Task: estimate the HSE06+D3 result for C16H2O6N16Se18S2 in P-1.
Answer: theoretical direct band gap 1.53 eV, volumetric mass density 3.17 g cm⁻³ and decomposition energy ΔE<sub>d</sub> (compound minus competing phases) 452 meV per atom

Task: estimate the r2SCAN+rVV10 result for CuCo<sub>2</sub>Se<sub>3</sub> in P2<sub>1</sub>/m.
Answer: theoretical direct band gap 0.11 eV

Task: estimate the r2SCANh result for CuSnO3 in Ibca.
Answer: theoretical direct band gap 2.57 eV, volumetric mass density 6.67 g cm⁻³ and decomposition energy ΔE<sub>d</sub> (compound minus competing phases) 66 meV per atom

Task: estimate the hybrid DFT (HSE06) result for KCuFe<sub>2</sub>Se<sub>4</sub>·H<sub>2</sub>O in P4<sub>1</sub>.
Answer: theoretical direct band gap 1.87 eV

Q: What does r2SCAN+rVV10 give for K<sub>4</sub>FeTe<sub>3</sub> in P2<sub>1</sub>/m?
A: The theoretical direct band gap is 1.68 eV.

Task: estimate the hybrid DFT (HSE06) result for chromous sulfide in P4<sub>2</sub>/mmc.
Answer: theoretical direct band gap 2.85 eV

Measurements on Cd0.5Ca0.5O (alloy, Fm-3m) find an optical gap of 2.83 eV.
Task: estimate the hybrid DFT (HSE06) result for CaCdO<sub>2</sub> in R-3m.
Answer: theoretical direct band gap 3.98 eV and theoretical band-gap energy (incl. SOC) 3.41 eV

Q: What does r2SCAN+U give for Cu<sub>5</sub>O<sub>4</sub> in Pmmm?
A: The theoretical direct band gap is 0.99 eV.

Q: What does hybrid DFT (HSE06) give for Ag2GaIO6 in R-3?
A: The theoretical direct band gap is 0.91 eV.

Task: estimate the DFT (r2SCAN) result for Ba2Al2Te5 in P1.
Answer: theoretical direct band gap 1.79 eV

Task: estimate the r2SCAN+rVV10 result for Y<sub>2</sub>Cr<sub>2</sub>S<sub>5</sub> in Pbca.
Answer: theoretical direct band gap 0.58 eV

Q: What does HSEsol give for NaBaInP<sub>2</sub> in I-4m2?
A: The theoretical direct band gap is 0.95 eV and the volumetric mass density is 4.59 g cm⁻³.

Task: estimate the hybrid DFT (HSE06) result for SmRb3Sb2 in Ibam (remark: 4f levels left out).
Answer: theoretical direct band gap 1.47 eV and theoretical band-gap energy (incl. SOC) 1.43 eV

As measured, Al2O3 (α, R-3c) has a band gap of 8.8 eV (300 K).
Q: What does hybrid DFT (HSE06) give for post-perovskite aluminum(III) oxide?
A: The theoretical direct band gap is 6.49 eV.

Task: estimate the hybrid DFT (HSE06) result for Li<sub>2</sub>MgTc<sub>2</sub>O<sub>6</sub> in P2<sub>1</sub>.
Answer: theoretical direct band gap 3.20 eV

Task: estimate the r2SCAN+rVV10 result for PbSnI3 in P-3m1.
Answer: theoretical direct band gap 0.13 eV